BP [P6_3/mmc, #194] by PBE => DOS within ~0.2 eV of E_F 0.263 states/eV per atom, ⟨v_F⟩ 10.44 10⁵ m/s
rock-salt NbC [Fm-3m], -1.6% biaxial strain in the (001) plane by PET-OMat-S (machine-learned potential) => min. optical phonon freq. at Γ (imag. as negative) 456.8 cm^-1
ordered In0.5Al0.5P [P-4m2, #115], +1.6% equibiaxial strain in (001) by PET-MAD-S 1.6 (machine-learned potential) => min. optical phonon freq. at Γ (imag. as negative) 107.1 cm^-1
body-centered cubic Nb by GFN1-xTB (tight binding) => average volume per atom 19.1 Å³ per atom; vs measured: volume 17.98 Å³/atom (diffraction)